Calculated properties

Within a Pourbaix diagram (r²SCAN, with tabulated energies of ions and oxides), FeSi-type PtGa is found to have an atomic fraction lost to dissolution or gas evolution at pH 1 and 0.8 V (excluding O and H) of 50 %, a volume of O-bearing solid corrosion products normalized to the volume of material consumed (pH 1, 0.8 V) of 0.0 and a ΔG_pbx (pH 1, 0.8 V) of 1.44 eV atom⁻¹.